Calculated properties

AuAsO2 (P21/m), -0.8% biaxial strain in the (001) plane / HSE / calculated energy gap 2.39 eV
BaSr₃Co₂Pd₂N₂ (#69), (010) plane strained biaxially by +1%, remaining dimensions unchanged / r²SCAN / calculated energy gap 0.00 eV
Pb6SiO8 (F-43m) / sX-LDA / calculated energy gap 2.73 eV
Mg₆ZnAl (#38) / OFR2 / calculated energy gap 0.00 eV
Na₂InSbIBr₅ (#1) / HSE / calculated energy gap 2.32 eV
Cs₂RbTlPd₂S₄ (#8) / DD-RSH-CAM / calculated energy gap 2.74 eV
InAlAsBi (P2221) / r²SCAN / calculated energy gap 0.00 eV
V₃B₂ (#127) / HSE / calculated energy gap 0.00 eV [lab value: band gap = 0 eV (metallic, no gap)]
SrAlGaS4 (I222) / LDA / calculated energy gap 3.02 eV
α-cristobalite germanium oxide (#92), uniaxial strain ∥ [100]: +1.5% / HISS / calculated energy gap 6.81 eV [lab value: unstrained GeO2 (rutile, P42/mnm): band gap = 4.68 eV (10 K, optical absorption)]
L12 Pt₃Cu (#221) / r²SCAN / calculated energy gap 0.00 eV
BaCaBiF (#129) / HSEsol / calculated energy gap 1.52 eV
LaScNi₂Sn₂ (#164), external pressure of 3 GPa / GGA-PBEsol / calculated energy gap 0.00 eV
Al₂GeS (#122), (110) biaxial strain, ε = -1.5% / LDA / calculated energy gap 1.00 eV
Ga4Al2N4SbP (Cm) / HSE / calculated energy gap 0.00 eV
AgCuZnSiTe₄ (#82) / HSE03+SOC / calculated energy gap 0.59 eV
carborundum (#24), external pressure of 15 GPa / HSEsol (remark: doubtful: the k-points may have missed a band edge, or a crossing of bands) / calculated energy gap 0.16 eV [lab value: SiC (hexagonal, P63mc) at ambient pressure: band gap = 3.26 eV]
YZn₃P₃ (#194) / GGA-PBEsol (remark: doubtful: the gap is so narrow that the bands may be crossed or inverted) / calculated energy gap 0.10 eV
tellurium disulfide (#166) / HSE06+D3 / calculated energy gap 0.83 eV
2H-tungsten(IV) sulfide / HSE / calculated energy gap 1.60 eV [lab value: band gap = 1.3 eV (2H, bulk)]
Sr2PdPt (R3m), on the lattice of Sr2PdCu / HSE / calculated energy gap 0.00 eV
MgCdZn₃S₅ (#160) / HSE / calculated energy gap 2.89 eV
RhPtAl₂ (#65), keeping the RhNiAl₂ lattice / WC / calculated energy gap 0.00 eV
Sn3WSSe7 (Pm) / HISS / calculated energy gap 0.00 eV
Cd₅ZnS₄Se₂ (#8) / mBEEF / calculated energy gap 1.67 eV
post-perovskite MgGeO3 (Cmcm), -0.5% biaxial strain in the (100) plane / GGA-PBEsol / calculated energy gap 2.83 eV [lab value: unstrained MgGeO3 (Pbca): optical gap = 5.68 eV (polycrystal, 295 K, diffuse reflectance)]
Mg2Cd3ZnS6 (P-4m2) / r²SCAN / calculated energy gap 2.34 eV
Na₄Au₂PBi (#38) / evGW0@r²SCAN / calculated energy gap 0.65 eV
CsIrS2 (R3m) / HSE / calculated energy gap 2.35 eV
Fr2ZnF5 (P4/mmm), +2% uniaxial strain along [110] / TM / calculated energy gap 0.00 eV
Sc₂Au₃Ag (#99) / optB88-vdW / calculated energy gap 0.00 eV
zinc-blende CdTe (F-43m), +1% uniaxial strain along [111], other dimensions held / DD-RSH-CAM / calculated energy gap 1.50 eV [lab value: unstrained CdTe (sphalerite, F-43m): band gap = 1.5 eV (at Γ)]